DFT results

[r2SCAN meta-GGA] rhombohedral CdGa4As4Se (space group R3m): magnetic moment = 0.00 μB/atom
[anisotropic Eliashberg theory in r2SCAN] D019 Mg0.25Cd0.75: r2SCAN superconducting critical temperature from the anisotropic Eliashberg equations with any spin–orbit coupling (SOC) correction applied = 0.0 K
[AMSET without the carriers' screening of phonons (r2SCAN's bands fitted to HSE06's, with spin-orbit coupling)] orthorhombic Lu2Se2S (space group Immm): relative contribution of polar optical phonons to hole scattering in the pure crystal at 600 K = 99 %, p-type power factor anisotropy at 600 K (AMSET, best-axis peak over worst-axis value at the same doping) = 1.5, p-type PF_max (AMSET, best axis, 600 K) = 4.5 μW/(cm K²), p-type conductivity at p = 10¹⁹ cm⁻³ and 600 K (AMSET) = 24 S/cm, μp from AMSET at 600 K and 10¹⁹ holes/cm³ = 15 cm² V⁻¹ s⁻¹
[Meep, on r2SCAN with the gap of HSE06] MgGa2GeN4 (space group Pmn21): efficiency of one zone of a flat lens at a wavelength of 532 nm = 40.1 %
[AMSET without the carriers' screening of phonons (r2SCAN's bands fitted to HSE06's, with spin-orbit coupling)] delafossite CuGaO2 (space group R-3m): electron mobility at 600 K (AMSET) = 34 cm² V⁻¹ s⁻¹, maximum n-type power factor at 600 K (AMSET) = 3.8 μW/(cm K²), n-type Seebeck coefficient S (10¹⁹ cm⁻³, 600 K, AMSET) = -263 μV K⁻¹, maximum figure of merit zT under electron doping at 600 K using an assumed lattice thermal conductivity = 0.19, electron mobility μe at 600 K along the second-highest-mobility axis (AMSET) = 31 cm² V⁻¹ s⁻¹, 1/τ_POP (electrons, pure crystal, 600 K) = 98.7 per ps
[r2SCAN+rVV10] cubic Gd3AlO (space group Pm-3m): G = 53 GPa, Young's modulus = 131 GPa
[r2SCAN meta-GGA] tetragonal ScZrN2 (space group P4/mmm): E_form = -2.11 eV atom⁻¹
[DFT (PBEsol)] Ti3Si (space group P42/n), (120) surface: work function Φ = 3.99 eV
[HSE06 hybrid DFT] rhombohedral Bi2SeS2 (space group R-3m): calculated Eg^dir = 1.22 eV
[r2SCAN meta-GGA] KBaBi2O6 (space group I-42m), (100) surface: surface formation energy = 0.93 J/m2
[r2SCAN meta-GGA] monoclinic CaAl2O4 (space group P2_1/c), temperature: 300: proportion of heat-carrying phonon scattering due to four-phonon interactions in an r2SCAN BTE calculation at 300 K = 13.6 %, phonon MFP at 50% of cumulative κL at 300 K from the Boltzmann transport equation with r2SCAN = 12.0 nm
[r2SCAN meta-GGA] Ca2Pd2Bi (space group Immm), (112) surface: work function Φ = 3.55 eV
[r2SCAN meta-GGA] monoclinic K2Cr4O13 (space group Pc): G = 8 GPa, Young's modulus = 21 GPa
[r2SCAN meta-GGA] BaErAgS3 (space group C2/m), (11-2) surface: surface formation energy = 0.57 J/m2
[r2SCANh] tetragonal Ca2ZrO4 (space group P4_122): calculated Eg^dir = 5.60 eV, calculated E_gap with SO coupling = 5.60 eV, D_calc = 3.78 g/cm^3, energy relative to competing phases = 36 meV atom⁻¹
[r2SCAN meta-GGA] Y3CBi (space group Cmmm): E_form = -0.71 eV atom⁻¹
[r2SCAN, for the best-conducting or the mean polarisation] orthorhombic Pt3Pb2Te2 (space group Pmmn) (remark: above a zero of ε1 at 0.67 eV that is too damped to count): lowest plasmon excitation energy (polarization-averaged or polarized along the best-conducting direction) = 11.12 eV
[r2SCAN meta-GGA] Sc6FeAl2 (space group Fm-3m): magnetic moment = 0.11 μB/atom
[the RPA on the rivals' mixture (on r2SCAN's orbitals)] orthorhombic TbWC2 (space group Pnma): RPA energy relative to competing phases = 6 meV atom⁻¹
[Meep, on r2SCAN] cubic Fe7PtN2 (space group Fm-3m): wire-grid extinction ratio (ER) at λ = 193 nm = 18.8 dB, wire-grid transmittance T at λ = 193 nm = 31 %
[r2SCAN meta-GGA] orthorhombic Ti3Se (space group Cmcm): 300 K resistivity of 8-nm-wide square nanowires from r2SCAN, corrected for spin-orbit interaction where applicable = 109.9 μΩ-cm, r2SCAN Drude scattering time τ of electrons at 300 K, including any SOC correction = 10.8 fs, phonon-limited resistivity at 77 K from the Ziman formula (r2SCAN, including any spin-orbit correction) = 10.65 μΩ-cm, plasma frequency (r2SCAN, with any SOC correction) = 2.28 eV, r2SCAN phonon-limited temperature coefficient of resistivity α at 300 K with any correction for spin-orbit coupling = 0.380 % per K, resistivity anisotropy ρ_max/ρ_min (r2SCAN, with any spin-orbit correction) = 1.06
[r2SCAN meta-GGA] orthorhombic ScFe6Al6 (space group Immm): μ0M = 0.76 T, unsigned degree of spin polarisation at EF = 1 %, FM stabilisation energy against the most favourable competing order = 5 meV per magnetic atom
[r2SCAN meta-GGA] monoclinic Bi7Ta3O18 (space group C2/m): bulk modulus B = 85 GPa
[r2SCAN, with HSE06's ε∞] tetragonal Sr2MnHfO6 (space group I4/m): ω_max(Γ) with LO–TO splitting = 828 cm⁻¹, static birefringence Δn(0) = 0.21
[HSE06 hybrid DFT] TiO2-II: calculated Eg^dir = 4.30 eV, D_calc = 4.37 g/cm^3, energy relative to competing phases = 29 meV atom⁻¹; vs observed: density = 4.39 g/cm³ (srilankite); TiO2 (anatase, I41/amd): smallest direct gap = 3.5 eV
[an optimally tuned hybrid with spin-orbit coupling] Sr2Sb2O7 (space group Imma): calculated band gap Eg = 4.29 eV; vs observed: optical gap = 4.3 eV (from a Tauc plot, at an unstated temperature, by diffuse reflectance, on a powder)
[r2SCAN meta-GGA] cubic Gd3Ga5O12 (space group Ia-3d): E_form = -2.77 eV atom⁻¹
[r2SCAN+D4] monoclinic GeSiSe3 (space group P2_1/c): εs = 12.8
[PBEsol, with the gap widened to HSE06's] Mg2CdZnS4 (space group I-42m): electronic part of the relative permittivity after widening the bandgap to that of HSE06 = 4.4, static dielectric constant ε0 with a scissor correction to the HSE06 gap = 7.4
[r2SCAN meta-GGA] monoclinic Lu2IrGe2 (space group C2/m): magnetic moment = 0.00 μB/atom
[phonons alone in r2SCAN, at 300 K] monoclinic Sc2Ti2N3 (space group C2/m): electronic mean free path ℓ at T = 300 K from r²SCAN, with any spin–orbit coupling correction included = 5.7 nm, phonon contribution to the electrical resistivity at 300 K at the r2SCAN level, with any spin-orbit coupling (SOC) correction included = 44.54 μΩ-cm
[r2SCAN+rVV10] monoclinic NaSi (space group C2/c): magnetic moment = 0.00 μB/atom